## Zn3WN4 in Pmn21
DFT-HSE06 results
calculated direct band gap: 4.08 eV
calculated E_g^SOC: 3.85 eV
observed: band gap 4.0 eV (powder, diffuse reflectance)

## half-Heusler HfPdSn in F-43m
DFT-r2SCAN results
calculated direct band gap: 1.56 eV

## Li2Hg2AlP3 in Imm2
DFT-HSE06 results
calculated direct band gap: 1.11 eV

## Mg8H15F in Cm
DFT-HSE06 results
calculated direct band gap: 5.75 eV
theoretical density: 1.02 g/cm^3
decomposition energy ΔE_d (compound minus competing phases): 49 meV/atom

## orthorhombic TaO2I in Cmcm
DFT-HSE06 results
calculated direct band gap: 1.82 eV

## rhombohedral sodium lithium beryllium fluoride NaLiBeF4 in R-3
DFT-r2SCAN results
calculated direct band gap: 7.98 eV

## cubic nickel manganese oxide Ni3MnO4 in Pm-3m
r2SCAN+U results
calculated direct band gap: 1.76 eV

## cubic Cs3Sb in Fm-3m
DFT-HSE06 results
calculated direct band gap: 1.76 eV
observed: Cs3Sb (alloy, Fd-3m): band gap 1.6 eV (300 K)

## cubic rubidium gold rhodium fluoride Rb2AuRhF6 in Fm-3m
DFT-HSE06 results
calculated direct band gap: 2.90 eV

## cubic BiLi3
DFT-HSE06 results
calculated direct band gap: 1.63 eV

## InBF4 in Pnma
DFT-r2SCAN results
calculated direct band gap: 4.69 eV

## monoclinic SeSBr2 in Cc
r2SCAN+rVV10 results
calculated direct band gap: 1.97 eV

## orthorhombic Cs5SiP3 in Pnma
DFT-HSE06 results
calculated direct band gap: 1.76 eV

## perovskite MgKF3 in Pm-3m
DFT-HSE06 results
calculated direct band gap: 9.76 eV
theoretical density: 3.11 g/cm^3
decomposition energy ΔE_d (compound minus competing phases): -18 meV/atom
observed: density 3.188 g/cm³ (cubic perovskite, 293 K, X-ray density)

## tetragonal cesium lithium thallium chloride Cs2LiTl2Cl5 in I-4m2
DFT-HSE06 results
calculated direct band gap: 4.85 eV

## cubic K6SiO4Br2 in F-43m
r2SCAN+rVV10 results
calculated direct band gap: 1.88 eV

## hexagonal Bi2Ge3O9 in P63/m
DFT-r2SCAN results
calculated direct band gap: 3.71 eV

## tetragonal actinium platinum oxide Ac2PtO2 in I4/mmm
DFT-HSE06 results
calculated direct band gap: 1.86 eV
theoretical density: 10.25 g/cm^3
decomposition energy ΔE_d (compound minus competing phases): 73 meV/atom

## orthorhombic magnesium tin silicide Mg6SnSi2 in Immm, spin-unpolarized
DFT-r2SCAN results
calculated direct band gap: 0.44 eV

## tetragonal rubidium nickel fluoride Rb2NiF5 in P4/mmm
r2SCAN+U results
calculated direct band gap: 1.92 eV

## CaNiO3 in R-3
DFT-HSE06 results
calculated direct band gap: 3.00 eV

## Ga3Sb2As in Cmc21
DFT-HSE06 results
calculated direct band gap: 0.95 eV

## monoclinic sodium barium copper oxide NaBaCuO3 in P2/m
DFT-HSE06 results
calculated direct band gap: 2.58 eV

## rhombohedral RbCsBr5Cl in R3m
r2SCAN+rVV10 results
calculated direct band gap: 2.40 eV

## MgZrF6 in Fm-3m
DFT-HSE06 results
calculated direct band gap: 9.15 eV

## tetragonal Be2Li2SbAs in P-4m2
DFT-HSE06 results
calculated direct band gap: 1.77 eV
calculated E_g^SOC: 1.59 eV

## monoclinic Y2C3N6 in C2/m
DFT-HSE06 results
calculated direct band gap: 3.79 eV

## cubic RbAt in Fm-3m
DFT-HSE06 results
calculated direct band gap: 3.95 eV

## orthorhombic HgCu2SiS4 in Pmn21
DFT-HSE06 results
calculated direct band gap: 1.69 eV
calculated E_g^SOC: 1.68 eV
theoretical density: 5.14 g/cm^3
decomposition energy ΔE_d (compound minus competing phases): -32 meV/atom
observed: density 5.2271 g/cm³ (orthorhombic, X-ray density)

## monoclinic strontium niobium vanadium oxide SrNbVO6 in Cm
DFT-HSE06 results
calculated direct band gap: 4.07 eV

## tetragonal AlAgSiTe4 in I-4
DFT-HSE06 results
calculated direct band gap: 2.42 eV

## orthorhombic ordered ZnSe0.2S0.8 in Imm2
DFT-HSE06 results
calculated direct band gap: 2.89 eV
theoretical density: 4.31 g/cm^3
decomposition energy ΔE_d (compound minus competing phases): 6 meV/atom